Q: What does WC give for B2 AuZn (space group No. 221) (+1% uniaxial strain along [111], other dimensions held)?
A: The basal-plane resistivity scaling figure of merit (ρ_0λ) is 8.175 10⁻¹⁶ Ω m² and the product of resistivity and electron mean free path along the c direction is 8.066 10⁻¹⁶ Ω m².

Task: estimate the GGA-PBEsol result for CdZnS₂ (space group No. 156).
Answer: ΔE_f -0.69 eV/atom

When unstrained Ni3Si (cubic, Pm-3m) is measured, the density is 7.9 g/cm³. When unstrained Ni3Si (L1_2, Pm-3m) is measured, a = 3.5 Å.
Task: estimate the GGA-PBEsol result for Ni3Si (space group Pm-3m) (+0.8% uniaxial strain along [111]).
Answer: cell parameter a 3.466 Å, theoretical density 8.143 g/cm³, avg. NN distance r_NN 2.443 Å, shortest Ni–neighbor distance in the first coordination shell 2.443 Å, longest Ni bond length in the first coordination shell 2.459 Å and average Poisson strain -0.190 %

Q: What does GGA-PBEsol give for RbN3 (space group P4/mmm)?
A: The static ε_r is 6.3.

Q: What does revPBE+D3 give for cubic potassium bismuthide (space group No. 225)?
A: The calculated band gap is 0.45 eV.

Experiment gives unstrained TiAl (phase not stated) a resistivity of 48.5 μΩ cm (fused sample).
Task: estimate the GGA-PBEsol result for γ-titanium aluminide (+1.5% biaxial strain in the (001) plane).
Answer: electron-phonon resistivity at 300 K 19.9 μΩ-cm

Task: estimate the GGA-PBEsol result for TiRu (space group No. 221) (on the lattice of HfRu).
Answer: electron-phonon resistivity at 300 K 10.1 μΩ-cm

When PdTe (P63/mmc) is measured, the volume is 21.17 Å³/atom (diffraction).
Task: estimate the PET-MAD-S 1.6 (machine-learned potential) result for NiAs-type palladium monotelluride.
Answer: atomic volume 21.9 A^3/atom

As measured, TiAl2 (Cmmm) has a volume of 16.09 Å³/atom (diffraction).
Task: estimate the GGA-PBE result for TiAl₂ (space group No. 225).
Answer: atomic volume 19.9 A^3/atom

Q: What does r2SCAN+D3(BJ) give for CdHg₃Te₄ (space group No. 215) (remark: doubtful: it includes the strain energy of another functional's geometry)?
A: The CdTe–HgTe mixing energy (F-43m endmembers as reference) is 4.250 meV/atom.

Q: What does LDA give for NbRuNiSi2 (space group I-4m2) (on the lattice of ZrRuNiSi2)?
A: The average DOS within approximately ±0.2 eV of the Fermi level is 0.558 states/eV per atom.

Task: estimate the GGA-PBEsol result for Li₂AuSn (space group No. 216).
Answer: bulk modulus K 66 GPa

Experimentally, CuAlO2 (R-3m) has a thermal conductivity of 3.5 W/(m K) (delafossite, 298 K) and a thermal conductivity of 3.5 W/(m K) (delafossite, 298 K, bulk material).
Task: estimate the PET-OMAD-S (machine-learned potential) result for 3R-copper aluminum oxide.
Answer: frequency of the lowest Γ-point optical mode (negative values denote imaginary frequencies) 142.3 cm^-1, lattice thermal conductivity (κ_xx + κ_yy + κ_zz)/3 at 300 K 47.56 W/mK, basal-plane (⊥ c) lattice thermal conductivity at T = 300 K 43.36 W/mK, lattice thermal conductivity parallel to c (300 K) 55.97 W/mK and orientation-averaged phonon thermal conductivity at 300 K for isotopically pure material 48.16 W/mK

Task: estimate the r²SCAN result for Ta₂CoNi (space group No. 47) (on the lattice of W2CoNi).
Answer: calculated band gap 0.00 eV

Task: estimate the GGA-PBEsol result for VNb₂CN₂ (space group No. 139).
Answer: bulk modulus K 259 GPa

Q: What does GGA-PBEsol give for zinc-blende SiGe?
A: The bulk modulus K is 82 GPa.